LDA gives rock-salt GaTe (Fm-3m) (+1.5% uniaxial strain along [001]) a cell volume per atom of 23.9 Å^3/atom. When unstrained GaTe (C2/m) is measured, the volume is 29.94 Å³/atom (diffraction).
PET-OMat-S (machine-learned potential) gives CSi5 (C222) ((010) in-plane biaxial strain of +4.5%) a cell volume per atom of 17.3 Å^3/atom.